Simulation summary

[SevenNet-l3i5 (machine-learned potential)] TiRuNi3Al3 (space group Amm2, orthorhombic), under uniaxial strain of -0.8% in the [100] direction: energy relative to the unstrained cell = 0.343 meV/atom, uniaxial stress, positive in tension = -0.987 GPa
[DFT (PBEsol)] BaPtZn3 (space group Pm-3m): energy of formation = -0.40 eV per atom
[DFT (PBEsol)] AuAg (space group P21/m, monoclinic): shortest distance from Au to another atom = 2.835 Å
[r2SCAN meta-GGA] YMn3Ga9 (space group C2/m), +3% uniaxial strain along [001]: density of states within about 0.4 eV of the Fermi level = 0.441 states/eV per atom, spin polarisation near the Fermi level = -28.33 %, largest spin moment on one atom = 3.323 μB
[MS-PBEl] Si2H4O2SSe (space group Pc): hole mass (harmonic mean over directions) = 2.749 m_e
[DFT (PBEsol)] Na2InBiI6 (space group R3, rhombohedral), biaxially strained by -1% in the (0001) plane: calculated band gap = 1.29 eV
[HSE06@PBE] Li2CN2 (space group I4/mmm), +1% biaxial strain in the (001) plane, other dimensions held: calculated smallest direct gap = 4.804 eV
[DFT (PBEsol)] NaAu3ZrSe2S2 (space group Cmm2): extinction coefficient at 193 nm = 1.364
[r2SCAN meta-GGA] SrCu (space group I4/mmm, tetragonal): volume = 32.7 Å³ per atom
[r2SCAN meta-GGA] TiNi2Pt (space group P4/mmm, tetragonal), biaxially strained by +3% in the (001) plane: mean Fermi velocity = 1.827 10⁵ m/s, energy relative to the unstrained cell = 21.57 meV/atom, mean in-plane stress, positive in tension = 8.617 GPa
[r2SCAN meta-GGA] Mg4FeSTe4 (space group I-4, tetragonal): volume = 30.2 Å³ per atom
[HSE06 hybrid DFT] Fe4Cu3Pt2 (space group Imm2, orthorhombic): calculated band gap = 0.00 eV
[LDA+U] Ca2ZnS3 (space group P-3m1, trigonal): calculated band gap = 2.24 eV
[LAK] NaGaSTe (space group Ima2), at 4.5 GPa: volume = 23.2 Å³ per atom
[r2SCAN meta-GGA] SrCuSeF (space group P4/nmm, tetragonal): calculated smallest direct gap = 1.760 eV [experiment: SrCuSeF (P4/nmm): band gap = 2.8 eV (film, UV-vis-NIR optical transmission)]
[DFT (PBEsol)] Ru3NiGa4 (space group R-3m, rhombohedral): energy of formation = -0.38 eV per atom